Simulation summary

Formula; Space group; System; Theory; Remark; Result; measured
KNbO₃; #12; -; GGA-PBEsol; -; smallest separation between any niobium atom and another atom 1.958 Å; -
SnS₂; -; atomically thin sheet; GGA-PBE; without LO-TO splitting; ω_max(Γ) 345 cm⁻¹; -
LiZnB2; P-6m2; at 6 GPa; PBE+D3; -; mean density of states in a window of roughly ±0.2 eV centred on EF 0.140 states/eV per atom; -
rock-salt CaSe; Fm-3m; -; GW (G0W0@LDA); -; calculated direct band gap 4.432 eV; smallest direct gap = 4.9 eV (NaCl type, single crystal, 2 K, direct gap at X point)
TaNSe; #14; -1.6% axial strain in the [010] direction; PET-MAD-S 1.6 (machine-learned potential); -; mean atomic volume 14.7 Å³ per atom; -
AuO₂; #225; -; MACE-MPA-0 (machine-learned potential); -; "G_Hill 59.92 GPa; E_VRH 164.5 GPa; energy per atom referenced to the Fd-3m structure 154.9 meV per atom; Poisson's ratio νH in the Hill approximation 0.372; polycrystalline longitudinal elastic wave velocity vl 4.984 km s⁻¹; polycrystalline transverse sound velocity 2.249 km s⁻¹"; -
Ga₄SnO₈; #12; -; GGA-PBE; -; calculated direct band gap 1.724 eV; -
HfSSe; #10; +3% biaxial (100) strain at constant perpendicular cell length; B3LYP; -; calculated band gap Eg 1.88 eV; -
VW₂MoS₈; #156; in the TaW₂MoS₈ lattice; PBE+D3(BJ); -; "mean density of states in a window of roughly ±0.4 eV centred on EF 0.149 states/eV per atom; spin polarization near the Fermi level -26.62 %; maximum local spin moment 0.747 Bohr magnetons"; -
PbBrI; -; atomically thin sheet; GGA-PBE; -; frequency of the lowest Γ-point optical mode (negative values denote imaginary frequencies) 54.33 cm⁻¹; -
HfMoC₂; #123; -; PET-MAD-S 1.6 (machine-learned potential); -; heat of formation -0.49 eV/atom; -
RuCoNiSi₆; #107; under 6 GPa; PET-OMat-S (machine-learned potential); -; mean atomic volume 13.3 Å³ per atom; -
Ti3SiO8; C2/m; on the lattice of Sn3SiO8; GGA-PBE; -; calculated band gap Eg 1.25 eV; -
beta-ZnP₂; -; -; SevenNet-0+D3(BJ) (machine-learned potential); -; mean atomic volume 19.1 Å³ per atom; ZnP2 (P41212): volume = 19.99 Å³/atom (diffraction)
Zr₃Cl₄F₂; -; atomically thin sheet, -1.5% in-plane uniaxial strain perpendicular to the shortest lattice vector; PW91; -; conduction band minimum below the vacuum level 2.97 eV; -
TlMnTaO4; P4322; -; r²SCAN; -; magnetic moment 0.00 μB/atom; -
Mn2Co2N; Cmmm; -; PW91; -; magnetic moment 1.40 μB/atom; -
NbMoS4; P-3m1; -; GFN1-xTB (tight binding); doubtful: it relaxed to a cell whose proportions differ from the given one's by over 8%; mean density of states in a window of roughly ±0.4 eV centred on EF 0.462 states/eV per atom; -
InAlO₃; #161; +1.5% biaxial (0001) strain at constant perpendicular cell length; PBE0@PBE; -; calculated band gap Eg 4.33 eV; -
HfZrTi2O8; P-4m2; -0.8% biaxial strain in the (110) plane; GGA-PBEsol; -; ε⊥ (normal to the (110) plane) 0.953 %; -
Pb2AsTaO6; Amm2; on the lattice of Pb2SbTaO6; HSE06@PBE; -; calculated band gap Eg 1.94 eV; -
Mg₅Cu₂O₇; #139; -; SevenNet-0 (machine-learned potential); -; heat of formation -2.06 eV/atom; -
WSTe; #6; -1% axial strain in the [010] direction; r²SCAN+D3(BJ); -; "mean density of states in a window of roughly ±0.4 eV centred on EF 0.242 states/eV per atom; energy relative to the unstrained structure 1.098 meV per atom; uniaxial stress (+ tensile, − compressive) -1.509 GPa"; -
Ba2CaTi3O9; Amm2; +1.5% biaxial strain in the (001) plane, other dimensions held; MACE-MPA-0+D3(BJ) (machine-learned potential); -; "energy relative to the unstrained structure 6.467 meV per atom; average of the two in-plane principal stresses (tension taken as positive) 5.255 GPa"; -